DFT results

ScMnPd₆ (P4/mmm, no. 123)
functional: HSE06
magnetization M: 0.57 μB per atom

MoSn2S2Se4 (P3m1), at 1.5 GPa
functional: r²SCAN+rVV10
calculated band gap: 0.00 eV

ordered Ta₀.₂₅Nb₀.₇₅Au₂ (Immm, no. 71)
functional: HSE06
calculated band gap: 0.00 eV

Nb₆ZnBi₂ (P6̄2m, no. 189)
functional: PET-MAD-S 1.6 (machine-learned potential)
softest optical mode frequency at q = 0 (negative if unstable): 55.00 1/cm

SiP₂O₆F₂ (P3̄, no. 147)
functional: HSE06+D3(BJ)
calculated lowest direct band-gap energy E_dir: 8.790 eV

W2NbSe6 (Cm)
functional: rev-vdW-DF2
volume: 20.9 Å^3/atom

LiUFe₄Sb₄ (Cmmm, no. 65)
functional: HSE06
calculated band gap: 0.00 eV

GeSe₂ (P4₁2₁2, no. 92)
functional: PBEsol0
calculated band gap: 2.69 eV
expt.: GeSe2 (amorphous): optical gap = 2.24 eV (298 K, approximate)

Ni4ZnGaN2 (P-6m2)
functional: PET-OMat-S (machine-learned potential)
elastic tensor component C44: 66.07 GPa
Hill-averaged Poisson ratio: 0.351
polycrystalline longitudinal sound velocity: 5.317 km s⁻¹
transverse sound velocity v_t of the polycrystalline aggregate: 2.549 km s⁻¹
Debye temperature Θ_D from the average sound velocity: 386.7 K

SrMg₂Sb₂O₈ (R3̄, no. 148), (0001) plane strained biaxially by +0.75%
functional: HSE06
out-of-plane strain ε_⊥ for the (0001) orientation: -0.866 %

tetragonal AgGaS₂, (110) plane strained biaxially by -1.6%
functional: PBEsol
volume: 20.6 Å^3/atom
expt.: unstrained AgGaS2 (I-42d): volume = 21.15 Å³/atom (diffraction)

Zn₃SeTe₂ (C222, no. 21), (001) plane strained biaxially by +0.75%
functional: HSE06
volume: 24.5 Å^3/atom

ZnMoO₄ (I4₁/a, no. 88)
functional: PBEsol
remark: without LO-TO splitting
top zone-centre optical mode: 850 1/cm
expt.: ZnMoO4 (P2/c): highest zone-centre phonon = 878 cm⁻¹ (powder, FT-Raman)

P₂S₃ (P2₁/c, no. 14)
functional: r²SCAN+D3(BJ)
average of the 3 shortest interatomic distances from the P site: 2.130 Å

MgZn₂HgSTe₃ (Pm, no. 6)
functional: PBEsol
heat of formation: -0.48 eV/atom

Pb₂Mg₂SSe₃ (P3m1, no. 156)
functional: r²SCAN
m_h* (harmonic average over directions): 0.610 m_0